1. rhombohedral CaGa2SnO6 (R-3), under 3 GPa pressure: r²SCAN calculated smallest direct gap 4.188 eV
2. trigonal ordered InSe0.625S0.375 (P3m1): HSE06@PBE calculated smallest direct gap 1.188 eV
3. luzonite Ga3AlAs4 (P-43m), +2.4% biaxial strain in the (001) plane: r²SCAN calculated smallest direct gap 0.931 eV; vs experiment: Ga0.75Al0.25As (alloy, F-43m): band gap 1.81 eV (film, 300 K, direct, reflectivity)
4. tetragonal Li2TaNbO6 (I4mm), (001) biaxial strain, ε = +1.5%: HSE06@PBE calculated smallest direct gap 3.800 eV
5. ordered SnS0.5Se1.5, atomically thin sheet: rev-vdW-DF2 calculated smallest direct gap 0.994 eV
6. MoSeTe, atomically thin sheet: HSE06@PBE calculated smallest direct gap 1.603 eV
7. rhombohedral BaTiO3 (R3m), (0001) biaxial strain, ε_∥ = +4.5%, ε_⊥ = 0: GLLB-SC calculated smallest direct gap 5.094 eV; vs experiment: unstrained BaTiO3 (tetragonal, P4mm): smallest direct gap 3.13 eV (single crystal, 298 K, from k^2 extrapolation, optical absorption edge)
8. cubic perovskite CaHfO3 (Pm-3m), at 2 GPa: GW (G₀W₀@LDA) calculated smallest direct gap 5.746 eV
9. Cs2O (R-3m), +4.5% shear strain between [0001] and [1-100]: GLLB-SC calculated smallest direct gap 4.061 eV; vs experiment: unstrained Cs2O (R-3m): smallest direct gap 2.2 eV (powder, 4.2 K, optical absorption)
10. trigonal YOF: HSE06@PBE calculated smallest direct gap 6.854 eV; vs experiment: band gap 7.2 eV (powder)
11. trigonal In3Ga2AlN6 (P3m1), strained +1.5% in shear between [11-20] and [1-100]: PBEsol calculated smallest direct gap 0.395 eV
12. KBiHf2O6 (Amm2), +3% biaxial strain in the (001) plane: PBE calculated smallest direct gap 3.615 eV
13. tetragonal Cs2Pb2Cl3Br3 (P-4m2), (001) biaxial strain, ε = +1%: PBEsol calculated smallest direct gap 1.646 eV; vs experiment: unstrained CsPbBr1.5Cl1.5 (alloy, Pnma): band gap 2.6 eV (diffuse reflectance)
14. rhombohedral SnPbSTe (R3m), under 6 GPa pressure: PBE (remark: doubtful: the gap is so narrow that the bands may be crossed or inverted) calculated smallest direct gap 0.146 eV
15. Al6P2As3Sb (Cm), +0.8% uniaxial strain along [001]: HSE06 calculated smallest direct gap 2.087 eV
16. wurtzite ZnTe (P63mc), +3% biaxial strain in the (0001) plane: PBE0@PBE calculated smallest direct gap 2.561 eV; vs experiment: ZnTe (P63mc): band gap 2.3 eV (nanostructure, micro-photoluminescence of single nanowires at room temperature)
17. cubic perovskite CsCaF3: HSE06@PBE calculated smallest direct gap 9.405 eV
18. rhombohedral ordered Hf0.5Ti0.5O2 (R-3m), fixed HfZrO4 cell: r²SCAN calculated smallest direct gap 1.913 eV
19. CdBeSeTe (P3m1): PBEsol calculated smallest direct gap 0.276 eV
20. rhombohedral NaBiF4 (R-3m): r²SCAN calculated smallest direct gap 5.018 eV
21. cubic Au2S (Pn-3m): HSE06@PBE calculated smallest direct gap 2.568 eV
22. Mg2Cd4Se3Te3 (P3m1): HSE03 calculated smallest direct gap 1.169 eV
23. cubic CdS (F-43m): PBE0@PBE calculated smallest direct gap 2.611 eV; vs experiment: band gap 2.42 eV (sphalerite, 298 K)
24. rhombohedral Sn5ZnSe6 (R3): HSE06@PBE calculated smallest direct gap 1.266 eV